Calculated properties

1. YCuS2 in P21/c, neutral Cu vacancy, 32-atom cell: r²SCAN average nearest-neighbor outward relaxation at the defect site 0.007 Å, greatest distance moved by any host atom 0.129 Å
2. cadmium mercury selenide Cd4HgSe5 in R3m: GGA-PBEsol formation energy -0.5 eV/atom
3. lithium cerium nitride Li2CeN2 in P-3m1, (10-11) surface plane, 8.0 Å thick film: GGA-PBEsol surface energy per unit area 0.8 J/m²
4. La2RhSe in R-3m, (11-20) surface, 6.2 Å film: GGA-PBEsol vacuum work function 3.1 eV
5. double perovskite Ba2MgTeO6: optB88-vdW calculated maximum gap around the Fermi energy 2.120 eV, calculated energy gap between occupied and unoccupied states 2.120 eV
6. Y-Ir-Ga compound Y2Ir3Ga in P63/mmc, neutral vacant Ir site, 36-atom cell, μi = μi(pure element): HSE (remark: doubtful: it includes the strain energy of another functional's geometry) formation energy 2.4 eV
7. Nb-Cr-Al compound Nb5Cr4Al in P4/mmm, (110) surface plane, 8.8 Å thick film: HSE D(E) averaged from about 0.2 eV below to about 0.2 eV above EF 0.561 states/eV per atom
8. Sc6Ir5 in Immm: MACE-MPA-0 (machine-learned potential) G_VRH 59.16 GPa, Hill-averaged Young's modulus 155.6 GPa, Poisson's ratio (Voigt–Reuss–Hill average) 0.315, longitudinal sound speed in the polycrystalline material 4.623 km/s, polycrystalline shear wave velocity 2.402 km/s, Debye temperature from elastic constants 304.7 K
9. LiLuPdGe in F-43m, Ca substituting for Lu, 1 in 8: GGA-PBEsol substitution energy 0.6 eV
10. strontium lanthanum cobalt hydride SrLaCoH6 in F-43m: HSEsol D(E) averaged from about 0.4 eV below to about 0.4 eV above EF 0.023 states/eV per atom, spin polarization near EF 65.59 %
11. Ca-La-Pt compound CaLa2Pt2 in P4/mbm, (100) surface plane, 4.0 Å thick film: r2SCAN+SOC D(E) averaged from about 0.2 eV below to about 0.2 eV above EF 1.033 states/eV per atom
12. U-Au-Al compound UAu2Al2 in Cmme: GGA-PBEsol (remark: not the ground state) cell volume per atom 19 Å³/atom
13. AuCu3-type USn3 (111) surface, 7.9 Å thick film: HSE (remark: not the ground state; doubtful: it includes the strain energy of another functional's geometry) surface energy per unit area 0.4 J/m²
14. Mg-Rh-Cu compound Mg3RhCu2 in P-3m1: PET-OMAD-S (machine-learned potential) formation energy -0.2 eV/atom
15. Fe-Pt-Pd-Ni compound FePtPd3Ni3 in P-4m2, neutral Pt-on-Pd antisite defect (next to 2 Fe, 6 Ni, 2 Pd and 2 Pt), 32-atom host supercell: r²SCAN average nearest-neighbor outward relaxation at the defect site -0.003 Å, greatest distance moved by any host atom 0.015 Å
16. rutile titania: rigid-ion Morse (force field) cell volume per atom 10 Å³/atom [expt.: volume 10.38 Å³/atom (diffraction)]
17. CdHg2Se2Te (100) surface in Cmc21, 19.8 Å thick film: r2SCAN+D3(BJ)-ATM ionisation energy 5.4 eV
18. CaAlSiN3 in P21, (100) surface, 14.7 Å film: r2SCAN+D3(BJ) E_vac − E_CBM 0.9 eV
19. lithium copper manganese sulfide LiCu3MnS4 in P-43m, neutral Cu-on-Mn antisite defect, 36-atom cell, μi = μi(pure element): OFR2 (remark: doubtful: it includes the strain energy of another functional's geometry) formation energy 1.7 eV
20. Sc-Ag-Zn compound Sc4AgZn5 in P4/mmm: GGA-PBEsol D(E) averaged from about 0.4 eV below to about 0.4 eV above EF 0.685 states/eV per atom
21. molybdenum aluminum carbide Mo3Al2C in P4132, Sn substituting for Al, 1 in every 16 substituted: SCAN+rVV10 (remark: doubtful: it includes the strain energy of another functional's geometry) substitution energy 1.2 eV
22. Sc4GeSe3 in I4/mmm, neutral Sc interstitial, 32-atom cell, from the pure elements: PET-OMat-S (machine-learned potential) formation energy 4.1 eV
23. Mo-Ru compound Mo8Ru in I4/mmm: PET-OMAD-S (machine-learned potential) cell volume per atom 15 Å³/atom
24. Rh-Co compound Rh3Co4 in R-3m, (11-20) surface plane, 3.9 Å thick film: DFT-LDA magnetic moment per atom 1.3 μB/atom
25. Co7Al in Fm-3m, neutral B interstitial, 32-atom cell, Al-rich: SCAN+rVV10 (remark: doubtful: it includes the strain energy of another functional's geometry) formation energy 1.6 eV
26. ZrTiSe3Te in Pm, neutral Te-on-Se antisite (site 4 of 6), 24-atom cell, from the pure elements: PET-MAD-S 1.6 (machine-learned potential) (remark: doubtful: it includes the strain energy of another functional's geometry) formation energy 0.8 eV
27. Li9SiGe2 in Immm: optPBE-vdW calculated band gap 0.0 eV
28. Mg-Rh-Zn-Ga compound MgRh4ZnGa2 in P4/mmm, Hg substituting for Zn, 1 in every 4 substituted: MACE-MPA-0 (machine-learned potential) substitution energy 1.8 eV
29. MoGe2O6 (001) surface in C2/c, 5.3 Å thick film: r²SCAN average nearest-neighbor distance ⟨dNN⟩ 1.759 Å, z_max − z_min of the slab's atomic positions 4.478 Å, shortest interatomic distance 1.717 Å
30. LuZnPO in C2/m: r²SCAN hole eff. mass (directional harmonic avg.) 0.361 m₀
31. Ga4Al2PAs5 in R3: r²SCAN average electron effective mass 0.11 m₀
32. ZrAgZn2 in Fm-3m, (110) surface, 9.0 Å film: r2SCAN+SOC D(E) averaged from about 0.2 eV below to about 0.2 eV above EF 0.469 states/eV per atom